Crystal	Symmetry	System	Method	Remark	Result	experimental value
copper	-	-	AM05	-	volume 11.2 Å³/atom	volume = 11.60 Å³/atom (diffraction)
HfTa2V4N7	C2/m	-	GGA-PBE	-	density of states within about 0.4 eV of the Fermi level 0.521 states/eV per atom	-
HfSnS4	P4/mmm	at 1 GPa	GGA-PBE	-	volume 21.0 Å³/atom	-
HfSnO₄	No. 65	ε_[001] = -2.4%, uniaxial	GW (G₀W₀@PBE)	-	calculated smallest direct gap 4.133 eV	-
YSc₂In₂N₅	No. 160	-	LDA	-	calculated smallest direct gap 1.628 eV	-
antifluorite potassium telluride	-	-	PET-OMat-S (machine-learned potential)	-	volume 46.5 Å³/atom	volume = 45.15 Å³/atom (diffraction)
Nb2CuAl	Pmmm	+2% biaxial strain in the (001) plane	r²SCAN	-	lattice constant a 2.891 Å; lattice constant b 4.090 Å; lattice constant c 5.440 Å; density 7.133 g/cm³; mean distance to the nearest neighbour 2.707 Å; shortest distance from Cu to its first shell of neighbours 2.720 Å	-
zinc-blende InSb	F-43m	+3% biaxial strain in the (001) plane, other dimensions held	LDA	without LO-TO splitting	highest zone-center phonon frequency 165 cm-1	unstrained InSb (zincblende, F-43m): highest zone-centre phonon = 179.6 cm⁻¹ (300 K, polarized micro-Raman)
La2O2Se	P-3m1	-2% biaxial strain in the (0001) plane	GGA-PBE	-	energy relative to the unstrained cell 9.136 meV/atom; mean in-plane stress, positive in tension -3.548 GPa	-
cassiterite (tin dioxide)	-	+2% biaxial strain parallel to (001)	GLLB-SC	-	mean electron effective mass 0.24 m_e	unstrained SnO2 (P42/mnm): electron mass = 0.3 m_e (density-of-states)
TaWS₄	No. 187	-	SCAN	-	density of states within about 0.2 eV of the Fermi level 0.374 states/eV per atom	-
Ti3NbSi2Ge2	Pmmm	at 16 GPa	optB88-vdW	-	volume 14.4 Å³/atom	-
InAl2GaSe6	R3	-	LDA	doubtful: the gap is so narrow that the bands may be inverted	mean electron effective mass 0.05 m_e	-
Ge₁₁Si	No. 8	-	PET-OMat-S (machine-learned potential)	-	lowest optical phonon at the zone centre (negative if imaginary) 54.66 cm⁻¹	-
Ge₂CO₂	No. 119	-0.5% biaxial strain parallel to (001)	PBE+D3(BJ)	-	volume 12.1 Å³/atom	-
TaSi	P63/mmc	at 3 GPa	optB88-vdW	-	density of states within about 0.2 eV of the Fermi level 0.840 states/eV per atom	-
In6GaSb2As5	R3m	-	PET-MAD-S 1.6 (machine-learned potential)	-	formation energy -0.31 eV/atom	-
TaVF	Cm	+2% biaxial strain in the (001) plane	LDA	-	density of states within about 0.2 eV of the Fermi level 0.610 states/eV per atom; mean Fermi velocity 3.391 10⁵ m/s; energy relative to the unstrained cell 7.904 meV/atom; mean in-plane stress, positive in tension 4.958 GPa	-
NbW₂Mo₂	No. 42	-0.75% biaxial strain parallel to (001)	GGA-PBEsol	-	longest distance from W to its first shell of neighbours 3.212 Å; strain normal to the (001) plane 0.695 %	-
CdCoO₂	No. 115	-	LDA	not the ground state	volume 12.9 Å³/atom	-
KLaSn2O6	P4/mmm	+2% biaxial strain in the (110) plane	GGA-PBE	doubtful	hole mass (harmonic mean over directions) 2.046 m_e	-
AlCoPtNi	No. 47	ε_[001] = +2%, uniaxial	EAM (force field)	-	energy relative to the unstrained cell 0.971 meV/atom; uniaxial stress, positive in tension 1.256 GPa	-
YInGa2N4	Pmmm	at 10 GPa	GGA-PBEsol	-	lattice constant a 3.177 Å; lattice constant b 4.513 Å; lattice constant c 6.249 Å; density 7.398 g/cm³; mean distance to the nearest neighbour 2.218 Å; shortest distance from Y to its first shell of neighbours 2.256 Å	-
Hf₂ZrTaSi₄	No. 47	at 12 gigapascals	GGA-PBEsol	-	density of states within about 0.2 eV of the Fermi level 0.492 states/eV per atom	-